yttrium scandium aluminum oxide (YScAl2O6) (P2_1/c, #14) / SevenNet-l3i5 (machine-learned potential) / incompressibility: 134 GPa
BST 50/50 (BaSrTi2O6) (P4mm, #99) / PBE / electron effective mass m*: 0.63 mₑ
potassium fluorohafnate (K2HfF6) (C2/c, #15), (001)-plane biaxial strain: +2% / rSCAN / calculated energy band gap: 7.10 eV
magnesium zinc oxide (MgZnO2) (R-3m, #166) / PET-OMAD-S+D3(BJ) (machine-learned potential) / mean atomic volume: 9.3 Å³/atom
indium(II) telluride (InTe) (R3m, #160) / LDA / calculated energy band gap: 0.16 eV [lab value: InTe (tetragonal TlSe-type, I4/mcm): band gap = 0.4 eV (77 K, scanning tunnelling spectroscopy)]
hafnium orthosilicate (HfSiO4) (P-6m2, #187), +2% biaxial (10-10) strain at constant perpendicular cell length / r²SCAN / static relative permittivity: 3.8 [lab value: unstrained HfSiO4 (amorphous): static permittivity = 11]
CsCoPO4 (P21) / r²SCAN / highest spin moment of any atom: 2.670 Bohr magnetons
sodium silver oxide (NaAgO) (I4/mmm, #139) / PBEsol / hole effective mass mh* harmonically averaged over directions: 3.383 mₑ
Y2GeMoS8 (I-4m2, #119), (001)-plane biaxial strain: -3% / GLLB-SC / calculated energy band gap: 1.53 eV
Al2InGaO6 (R3) / PBE / electron effective mass m*: 0.31 mₑ
magnesium cadmium aluminum oxide (MgCdAl4O8) (F-43m, #216) / MACE-MPA-0 (machine-learned potential) / polycrystalline P-wave velocity: 7.992 km s⁻¹ / speed of sound (shear waves, polycrystal): 4.161 km s⁻¹ / θD from the mean sound velocity: 637.3 K
vanadium tungsten selenide (VWSe4), atomically thin sheet / PBE (remark: doubtful) / magnetic moment: 0.06 μB per atom
WPb2 (P6222), at 1.5 GPa / PBE / relative change in volume ΔV/V0: -1.602 %
lutetium tantalum niobium oxide (Lu2TaNbO8) (P2, #3), (010)-plane biaxial strain: -2.4% / MACE-MPA-0 (machine-learned potential) / strain-induced change in total energy: 13.50 meV/atom / mean in-plane stress (negative in compression): -7.285 GPa
La-Pd-Ga-Al compound La2Pd4Ga3Al3 (P6/mmm, #191), (10-10)-plane biaxial strain: +2% / r²SCAN / density of states within about 0.4 eV of the Fermi energy: 0.404 states/eV per atom
platinum palladium nickel silicide (PtPd2NiSi4) (Pm, #6), (001)-plane biaxial strain: -1% / LDA / a-axis length: 5.369 Å / lattice parameter b: 3.428 Å / c: 5.903 Å / D_calc: 8.850 g/cm³ / mean distance to the closest neighbouring atom: 2.352 Å / minimum first-shell distance around Pd: 2.380 Å
strontium pernitride (SrN2) (I4/mmm, #139) / PBEsol (remark: without LO-TO splitting) / highest optical phonon frequency at Γ: 1556 cm-1
In5GaP2Sb4 (Cm, #8) / PBE / minimum first-shell distance around In: 2.571 Å / longest center-to-vertex distance in the In coordination polyhedron: 2.892 Å
Ba2FeMoSe6 (I4/m), at 3 GPa / LDA (remark: doubtful) / density of states within about 0.2 eV of the Fermi energy: 0.611 states/eV per atom / degree of spin polarisation around EF: -60.38 % / highest spin moment of any atom: 2.274 Bohr magnetons
CsCl-type TiAu / WC / magnetic moment: 0.44 μB per atom
CoAs6Te2 (P-62m) / LDA (remark: doubtful) / electronic density of states at the Fermi level N(EF): 0.589 states/eV per atom
SmRe3FeGe2 (Pnnm) / PBE / formation enthalpy: -0.23 eV per atom
Nb-W compound NbW (Cmme, #67) / PBE / density of states within about 0.2 eV of the Fermi energy: 0.655 states/eV per atom
copper aluminum chromium sulfide (CuAlCr4S8) (F-43m, #216), at 6 gigapascals / PBE / highest spin moment of any atom: 2.846 Bohr magnetons [lab value: CuAlCr4S8 (F-43m) at ambient pressure: ordered moment = 2.2 μB (for Cr, 2 K, powder neutron diffraction)]